Computed values

Ti2Ir2ZnSn2 (R3m) | HSE06 hybrid DFT | calculated least direct gap 1.09 eV
K₂ZnGeSe₄ (I4̄, #82) | HSE06 hybrid DFT | calculated least direct gap 2.66 eV
cubic perovskite KPaO₃ | HSE06 hybrid DFT | calculated least direct gap 5.38 eV
Ca₃C₃S (Cm, #8) | r2SCAN meta-GGA | calculated least direct gap 1.16 eV
MgZnO2 (I41/amd) | HSE06 hybrid DFT | calculated least direct gap 4.89 eV [experiment: MgZnO2 (alloy, P63mc): band gap 4.5 eV (film)]
MgCd₂TeO₆ (R3, #146) | HSE06 hybrid DFT | calculated least direct gap 3.23 eV | density 6.39 g/cm³ | energy above competing phases 19 meV/atom
Hg3Po2Cl2 (I213) | r²SCAN+rVV10 | calculated least direct gap 1.88 eV
LiCeNH₂ (Cmcm, #63) | HSE06 hybrid DFT | calculated least direct gap 2.55 eV
Li₃MnCuAs₂ (Pnma, #62) | HSE06 hybrid DFT | calculated least direct gap 1.02 eV
YCuZnP₂ (P3m1, #156) | HSE06 hybrid DFT | calculated least direct gap 1.39 eV
SrNpN₃ (Pm3̄m, #221) | HSE06 hybrid DFT | calculated least direct gap 0.83 eV
ZnGaSiN₃ (Cc, #9) | HSE06 hybrid DFT | calculated least direct gap 4.50 eV | density 5.33 g/cm³
Ba3Zr2Se3S4 (I4/mmm) | HSE06 hybrid DFT | calculated least direct gap 1.26 eV
BaBe2Sb2 (P-3m1) | r²SCAN+rVV10 | calculated least direct gap 0.66 eV
Mg₂PCl (I4̄2d, #122) | r²SCAN+rVV10 | calculated least direct gap 2.57 eV
Zr(BO3)F (P21/m) | HSE06 hybrid DFT | calculated least direct gap 5.69 eV | density 3.46 g/cm³